Ni3Li (space group Pmm2, #25); PBEsol; electronic density of states near the Fermi level (within about 0.2 eV) 1.167 states/eV per atom; mean carrier speed at the Fermi energy 1.985 10⁵ m/s; spin polarisation of the electronic states near the Fermi level -58.62 %; Hill shear modulus 64.02 GPa; Young's modulus (Voigt–Reuss–Hill average) 168.2 GPa; highest spin moment of any atom 0.478 Bohr magnetons
Nb5S2 (space group I4/mmm); vdW-DF3-opt1; electronic density of states near the Fermi level (within about 0.2 eV) 0.699 states/eV per atom
Hg7Ag2 (space group P-31m); r2SCAN; ρ 13.19 g/cm³; mean nearest-neighbour distance 3.095 Å; a 5.402 Å; c lattice constant 8.070 Å; avg. NN distance at the Hg site (12 neighbors) 3.194 Å
La3GeN (space group Pm-3m, #221); rMS-RPBEl; cell volume per atom 25 A^3/atom
KFeF6 (space group R-3, #148); vdW-DF-cx (remark: doubtful); harmonic mean of the directional hole effective masses 4.726 m_0
PdAsSe (space group P213, #198); r2SCAN; cell volume per atom 19 A^3/atom; vs experimental value: volume 18.87 Å³/atom (diffraction)
LaPt5 (space group R3m, #160); PBEsol; E_f -0.6 eV atom⁻¹
BaPbCl (space group R-3m, #166); SevenNet-0+D3(BJ) (machine-learned potential); cell volume per atom 35 A^3/atom
Hf5Mo2 (space group I4/mmm, #139), on the lattice of Ti5Mo2; PBEsol; electronic density of states near the Fermi level (within about 0.2 eV) 1.087 states/eV per atom
Mg3HfIr8 (space group P3m1); vdW-DF; electronic density of states near the Fermi level (within about 0.4 eV) 0.617 states/eV per atom
Li8Cu (space group I4/mmm); r2SCAN; cell volume per atom 18 A^3/atom
ScZrP2 (space group P4/mmm, #123); RPA@r2SCAN; ΔE relative to the R-3m configuration -1.620 meV atom⁻¹
C14H18Ag2Cl4N2 (space group C2/m, #12); r2SCAN+D3(BJ); calculated Eg^dir 0.775 eV
FeCo2Pd (space group P4/mmm, #123); PBEsol+SOC; net magnetic moment μ 1.6 μ_B/atom
Hf2TiNi4Ge4 (space group Immm, #71), +0.8% uniaxial strain along [010]; SG4; cell volume per atom 14 A^3/atom
In3B3PSb5 (space group Pmm2, #25); PET-MAD-S 1.6 (machine-learned potential); cell volume per atom 22 A^3/atom